Computed values

Calculations on Ti15VO24 (P1, No. 1) with r²SCAN+U yield a shear modulus of 74 GPa and a Young's modulus of 198 GPa.

With DFT-r2SCAN, we obtain for Zr3Cd3O (Fd-3m, No. 227) a shear modulus of 60 GPa and a Young's modulus of 153 GPa.

Calculations on delta-AuSn (P6_3/mmc, No. 194) with r²SCAN+rVV10 yield a shear modulus of 25 GPa and a Young's modulus of 68 GPa. Experiment gives it a Young's modulus of 87 GPa (nanoindentation).

Calculations on La4Ni3Ir (Pmm2, No. 25) with DFT (LDA) yield a shear modulus of 19 GPa and a Young's modulus of 54 GPa.

Calculations on MgTe (F-43m) with r²SCAN+rVV10 yield a shear modulus of 13 GPa and a Young's modulus of 35 GPa.

Calculations on B2 LaIn with DFT-r2SCAN yield a shear modulus of 22 GPa and a Young's modulus of 58 GPa.

Calculations on TbBiSe3 (R3m, No. 160) with r²SCAN+D4 yield a shear modulus of 19 GPa and a Young's modulus of 47 GPa.

Calculations on Ti3O (P312, No. 149) with DFT-r2SCAN yield a shear modulus of 75 GPa and a Young's modulus of 195 GPa.

With DFT-r2SCAN, we obtain for ordered AuCd0.5Zn0.5 (P4/mmm, No. 123) a shear modulus of 26 GPa and a Young's modulus of 74 GPa.

Calculations on half-Heusler GdNiBi with DFT-PBEsol yield a shear modulus of 52 GPa and a Young's modulus of 131 GPa.

Calculations on Sc5Se5S2 (C2/m, No. 12) with DFT-r2SCAN yield a shear modulus of 42 GPa and a Young's modulus of 106 GPa.

Calculations on La11Au12GaBi16 (P-4) with DFT-PBEsol yield a shear modulus of 33 GPa and a Young's modulus of 85 GPa.